DFT results

* GeBiSbTe2Se2, sheet: PW91 (remark: doubtful: it includes the strain energy of another functional's geometry) energy of mixing from GeBiSbTe4 and GeBiSbSe4 as such sheets 19.03 meV/atom
* (010)-oriented orthorhombic HfTaNbC<sub>3</sub> surface in Imm2, 4.5 Å film: r2SCAN meta-GGA mean distance to the nearest neighbour 2.166 Å, distance between the film's outermost nuclei 2.304 Å, shortest distance between two atoms 2.113 Å
* Pt3Ag2 in C2/m: DFT (PBEsol) density of states within about 0.2 eV of the Fermi level 0.843 states/eV per atom, shear modulus (Hill average) 59.91 GPa, Young's modulus (Hill average) 163.8 GPa, Poisson's ratio (Hill average) 0.367, longitudinal speed of sound in a polycrystal 4.087 km/s, transverse speed of sound in a polycrystal 1.871 km/s
* InGaAsSb in P3m1, (11-20) surface, 6.4 Å film: DFT (PBEsol) electron affinity 4.40 eV
* B1 YN, C substituting for N, 1 in 16: DFT (PBE) lattice constant a 4.916 Å, mean distance from the doped site to its 6 nearest neighbours 2.480 Å, change in volume per atom 0.702 %
* trigonal NaScAg<sub>2</sub>AsP in P321: DFT (PBE) energy of mixing from NaScAg2As2 and NaScAg2P2 in the P-62m structure 7.232 meV/atom
* (11-20)-oriented InN surface, 7.1 Å film: DFT (PBE) computed smallest direct gap 0.662 eV; vs experiment: bulk InN (P63mc): band gap 0.67 eV (direct)
* Pb, slab model of the (0001) surface, about 15 Å thick, with Cd for the outermost Pb: PW91 density of states within about 0.2 eV of the Fermi level 0.666 states/eV per atom
* vaesite (NiS<sub>2</sub>), (001) surface plane, 5.5 Å film: r2SCAN meta-GGA (remark: doubtful: it includes the strain energy of another functional's geometry) surface energy 0.17 J/m2
* ordered Sn<sub>0.5</sub>Ge<sub>0.5</sub>Te<sub>0.75</sub>Se<sub>0.25</sub>, nanosheet: DFT (PBEsol) (remark: doubtful) electron affinity 3.29 eV
* (110)-oriented orthorhombic TiNbGe<sub>4</sub> surface in F222, 6.6 Å film: DFT (PBE) mean distance to the nearest neighbour 2.560 Å, distance between the film's outermost nuclei 6.255 Å, shortest distance between two atoms 2.516 Å
* (100)-oriented MnP-type RhGe surface, 8.5 Å film: DFT (PBE) density of states within about 0.2 eV of the Fermi level 0.657 states/eV per atom
* intermetallic PrAu2Al2 in P4/nmm, no. 129: DFT (PBEsol) (remark: doubtful) density of states within about 0.2 eV of the Fermi level 2.349 states/eV per atom
* (11-20)-oriented rhombohedral NaYbS<sub>2</sub> surface in R-3m, 5.8 Å film: HSE06 hybrid DFT (remark: 4f levels left out) electron affinity 2.40 eV
* tetragonal ordered Mg<sub>2</sub>Si<sub>0.5</sub>Ge<sub>0.5</sub> in P4/mmm, neutral Ge vacancy, 24-atom cell: DFT-LDA largest spin moment on one atom 0.000 μB
* monoclinic ordered In<sub>0.75</sub>Ga<sub>0.25</sub>Se in Cm, nanosheet, 2 layers: PBE+D3(BJ) (remark: doubtful) electron affinity 4.67 eV
* tetragonal ZrOS in P4/nmm, (101) surface, 9.3 Å film: r2SCAN meta-GGA surface energy 1.42 J/m2
* cubic NbNiSi in F-43m, Ti substituting for Nb, 1 in 8: DFT (PBE) substitution energy -1.32 eV
* Cs2LiSbCl6 in P4/mmm, no. 123: DFT (PBEsol) lattice constant a 7.366 Å, lattice constant c 5.259 Å
* monoclinic HfSn<sub>2</sub>S<sub>5</sub>Se in Cm: PET-OMAD-S+D3(BJ) (machine-learned potential) (remark: without LO-TO splitting) top optical phonon 329 cm-1
* WMoVS6 in Cm: r²SCAN+D3(BJ) energy of formation -1.03 eV/atom
* (100)-oriented tetragonal LaCu<sub>2</sub>Sn<sub>2</sub> surface in P4/nmm, 6.8 Å film: DFT-LDA work function 4.27 eV
* wurtzite GaAs in P6<sub>3</sub>mc: DFT (PBEsol) volume 23.2 Å³/atom; vs experiment: GaAs (F-43m): volume 22.59 Å³/atom (diffraction)
* 211 MAX phase Ti<sub>2</sub>AlC, neutral Al antisite on the C site, 32-atom cell: r2SCAN meta-GGA mean outward shift of the defect site's first shell of neighbours 0.243 Å, largest shift of a host atom 0.244 Å
* hexagonal LaIBr in P-6m2, neutral Br antisite on the I site, 24-atom cell, from the pure elements: PBE+D3(BJ) defect formation energy -0.42 eV
* (010)-oriented monoclinic Ga<sub>2</sub>AlPAs<sub>2</sub> surface in Cm, 4.0 Å film: SCAN computed band gap 2.05 eV
* (010)-oriented orthorhombic Li<sub>4</sub>AlTaO<sub>6</sub> surface in Amm2, 10.3 Å film: DFT-LDA (remark: doubtful: it includes the strain energy of another functional's geometry) surface energy 0.76 J/m2
* orthorhombic ordered GeS<sub>0.5</sub>Se<sub>0.5</sub> in Pmc2<sub>1</sub>, nanosheet, 1 layer: DFT (PBEsol) mean electron mass 0.27 m_e
* (100)-oriented orthorhombic CsCNS surface in Pnma, 4.1 Å film: PET-OMAD-S+D3(BJ) (machine-learned potential) surface energy 0.20 J/m2
* rhombohedral ordered HgSe<sub>0.4</sub>Te<sub>0.6</sub> in R3m: Stillinger-Weber (force field) shear modulus (Hill average) 15.74 GPa, Young's modulus (Hill average) 42.36 GPa, elastic constant C11 68.75 GPa, elastic constant C12 35.46 GPa, elastic constant C13 32.74 GPa, elastic constant C33 71.15 GPa
* monoclinic CuAl<sub>7</sub> in P2/m, Pb substituting for Al (site 2 of 5), 1 in 28: r²SCAN+rVV10 substitution energy 1.74 eV
* (010)-oriented orthorhombic MoP<sub>2</sub> surface in Cmc2<sub>1</sub>, 5.6 Å film: DFT (PBE) (remark: doubtful: it includes the strain energy of another functional's geometry) surface energy 1.29 J/m2